| crystal | space group | system | method | remark | result | lab value |
|---|---|---|---|---|---|---|
| NiCeC₂ | Amm2 | - | vdW-DF-cx | - | spin moment of Ce 0.00 μB | ordered moment = 0.25 μB (orthorhombic NiCeC2 type, for Ce, neutron diffraction) |
| In2Te3 | Imm2 | - | PET-MAD (a learned potential that was trained on r2SCAN), at its own relaxed structure and not DFT's | - | formation energy -0.46 eV/atom | In2Te3 (β, F-43m): formation enthalpy = -199 kJ/mol |
| tetragonal erbium orthophosphate | - | - | BEEF-vdW | - | formation energy -3.04 eV/atom | formation enthalpy = -1985 kJ/mol (powder, 298 K, oxide-melt drop solution calorimetry) |
| L12 Pt₃Fe | - | - | MS2 | - | spin moment of Fe 3.49 μB; spin moment of Pt 0.15 μB | ordered moment = 3.3 μB (for Fe) |
| ceria (cerium(IV) oxide) | Fm3̄m | - | optB88-vdW | - | bulk modulus 178 GPa | bulk modulus = 220 GPa (powder, high-pressure synchrotron X-ray diffraction) |
| rock-salt sodium fluoride | Fm3̄m | - | r2SCANh | without LO-TO splitting | highest zone-center phonon 264 cm-1 | highest zone-centre phonon = 250.5 cm⁻¹ |
| CsNbB2O6 | Pmn21 | on the r2SCAN structure | B3LYP | - | theoretical least direct gap 5.41 eV | - |
| santarosaite (copper metaborate) | - | - | r2SCAN+D3 | - | formation energy -2.10 eV/atom | - |
| cubic boron phosphide | - | - | r2SCAN | - | electronic permittivity 8.74 | electronic permittivity = 7.8 (300 K) |
| demicheleite-(I) (bismuth sulfide iodide) | - | - | OFR2 | - | theoretical band gap 1.90 eV | band gap = 1.59 eV |
| PrAlO₃ (praseodymium aluminate) | R3̄c | - | BLYP | - | lattice constant a 5.454 Å; lattice constant c 13.211 Å | a = 5.334, c = 12.984 Å (neutron powder diffraction) |
| orthorhombic strontium hafnate | Pnma | - | HSE06, corrected for spin-orbit coupling | - | theoretical band gap 5.76 eV | SrHfO3 (Pnma): band gap = 6.1 eV (film, spectroscopic ellipsometry) |
| EuKGeS₄ | P2₁ | r2SCAN+rVV10 optimized structure | HSE06 | - | theoretical band gap 0.77 eV | band gap = 1.71 eV |
| triclinic zinc molybdate | - | - | revPBE+D3 | D3 may have made this false | static dielectric constant 9.1 | static permittivity = 8.67 (ceramic, microwave frequency) |
| bismoclite (bismuthyl chloride) | - | - | revPBE | it relaxed far from the starting structure; the highest polar mode's | TO phonon at Γ 484 cm⁻¹ | - |
| InZr₂C MAX phase | P6₃/mmc | - | revPBE | - | elastic constant C33 208 GPa; elastic constant C44 70.3 GPa; elastic constant C66 91.9 GPa | - |